DFT results

DFT-r2SCAN gives chalcopyrite AgAlSe2 [I-42d] a mean atomic volume of 24.6 A^3/atom. Measurements on it find a volume of 23.83 Å³/atom (diffraction).